Computed values

HSE06@PBE run on AlBNP (R3m) finished: calculated lowest direct bandgap = 2.583 eV
B3LYP run on scheelite-type silver pertechnetate finished: calculated lowest direct bandgap = 3.018 eV
GW (G₀W₀@PBE) run on wurtzite carborundum, starting prototype: wurtzite finished: calculated lowest direct bandgap = 4.957 eV [experimental value: SiC (cubic, F-43m): smallest direct gap 6.0 eV (300 K)]
LAK run on K₃TaO₈ (I4̄2m) finished: calculated lowest direct bandgap = 4.184 eV
LDA run on boron monophosphide (P6̄m2) finished: calculated lowest direct bandgap = 0.650 eV [experimental value: BP (F-43m): smallest direct gap 4.25 eV (film, photo- and electroreflectance)]
HSE06 run on YGa₅N₆ (P3̄m1) finished: calculated lowest direct bandgap = 2.038 eV
PBE+D3(BJ) run on Al₂AsSb (P4̄m2), +2% uniaxial deformation along [110] finished: calculated lowest direct bandgap = 0.640 eV
HSE06 run on SrZnSn₂O₆ (R3) finished: calculated lowest direct bandgap = 3.525 eV
GW (G₀W₀@PBE) run on zinc-blende cadmium(II) selenide (F4̄3m) finished: calculated lowest direct bandgap = 1.297 eV [experimental value: band gap 1.7 eV (sphalerite, 300 K, direct)]
HSE06@PBE run on AlInN₂ (Pmma) finished: calculated lowest direct bandgap = 1.679 eV [experimental value: Al0.5In0.5N (alloy, wurtzite, P63mc): optical gap 2.56 eV (film, sputtered on sapphire, degenerate n-type 10^20-10^21 cm-3, Burstein-Moss shifted)]
PBEsol run on Na₅InSe₂S₂ (P2₁) finished: calculated lowest direct bandgap = 1.689 eV
PBE0 run on ScIn₃O₆ (R3) finished: calculated lowest direct bandgap = 4.527 eV
PBE0@PBE run on AuAlSe₂, ultrathin sheet finished: calculated lowest direct bandgap = 2.117 eV
PW91 run on KMgAs (P4/nmm), (100) biaxial strain, ε = -3% finished: calculated lowest direct bandgap = 1.287 eV
PBEsol+D3(BJ) run on AlB₄N₃As₂ (Cm) finished: calculated lowest direct bandgap = 1.286 eV
r2SCAN+D3(BJ) run on Na6CdI8 (Fm-3m) finished: calculated lowest direct bandgap = 2.976 eV